Computed values

Crystal	Case	Functional	Result	lab value
2H-Si0.5Ge0.5	ε_biax = +3.6% in the (0001) plane, all other strains zero	hybrid DFT (HSE06)	theoretical energy band gap 0.52 eV	Si0.5Ge0.5 (alloy, amorphous): optical gap = 1.43 eV (film, hydrogenated a-Si,Ge:H, about 50 at.% Ge, magnetron sputtered, Tauc plot)
fcc iridium	-	GFN1-xTB (tight binding)	average volume per atom 15.3 Å³/atom	volume = 14.15 Å³/atom (diffraction)